Simulation summary

* CuNbO3 (space group P2_1/c), under biaxial strain of +2% in the (001) plane: HSE calculated min. direct gap 2.046 eV, median of the energy distribution of optical transitions 6.016 eV; vs expt.: unstrained CuNbO3 (C2/m): smallest direct gap = 2.09 eV (powder, diffuse reflectance)